## rock-salt HgO in Fm-3m, at 12 GPa
PBEsol results
volume per atom: 13 Å³/atom
observed: HgO (Imm2) at ambient pressure: volume = 16.13 Å³/atom (diffraction)

## NbCu2 in I4/mmm
PBEsol results
remark: without LO-TO splitting
highest Γ-point phonon frequency: 229 cm⁻¹

## rhombohedral PbIn2SnO6 in R-3, at 3 GPa
HSE06 results
electron effective mass m*: 0.30 mₑ

## rhombohedral W2Ru5 in R-3m
PBEsol results
bulk modulus B: 326 GPa

## trigonal Pb3S2Te in P-3m1
HSE06 results
calculated direct gap E_g,dir: 0.780 eV

## rhombohedral CoAgSn6 in R-3
PBEsol results
bulk modulus B: 66 GPa

## B2 MnPd, -3% biaxial strain in the (111) plane, other dimensions held
r2SCAN results
remark: not the ground state
electronic density of states near the Fermi level (within about 0.2 eV): 0.487 states/eV per atom
spin polarization P close to the Fermi level: -46.86 %
largest local magnetic moment (spin contribution): 4.084 μB
E_strain: 30.64 meV atom⁻¹
average in-plane stress (tensile positive): -12.03 GPa
observed: unstrained MnPd (P4/mmm): ordered moment = 4.4 μB (for Mn, neutron diffraction)

## rhombohedral MoNi3Ag4 in R3m
PBEsol results
electronic density of states near the Fermi level (within about 0.2 eV): 0.976 states/eV per atom
spin polarization P close to the Fermi level: -38.09 %
largest local magnetic moment (spin contribution): 0.549 μB

## Ge2Sn2TeSSe2 in Cm, at 2 GPa
TPSS results
calculated bandgap: 0.3 eV

## cubic Ba4Fe in Pm-3m
PBEsol results
elastic constant C44: 9.09 GPa
largest local magnetic moment (spin contribution): 2.342 μB
ν_VRH: 0.091
longitudinal sound speed in the polycrystalline material: 2.179 km/s
speed of sound (shear waves, polycrystal): 1.461 km/s
elastic Debye temperature θ_D: 131.8 K

## beta-ditantalum nitride
HSE06 results
volume per atom: 13 Å³/atom

## tetragonal Mn3Co4Si in I4/mmm
PET-OMat-S (machine-learned potential) results
shear modulus (VRH average): 101.6 GPa
VRH-averaged elastic modulus E: 262.7 GPa
elastic constant C11: 375.3 GPa
elastic constant C12: 96.10 GPa
elastic constant C13: 167.7 GPa
elastic constant C33: 293.6 GPa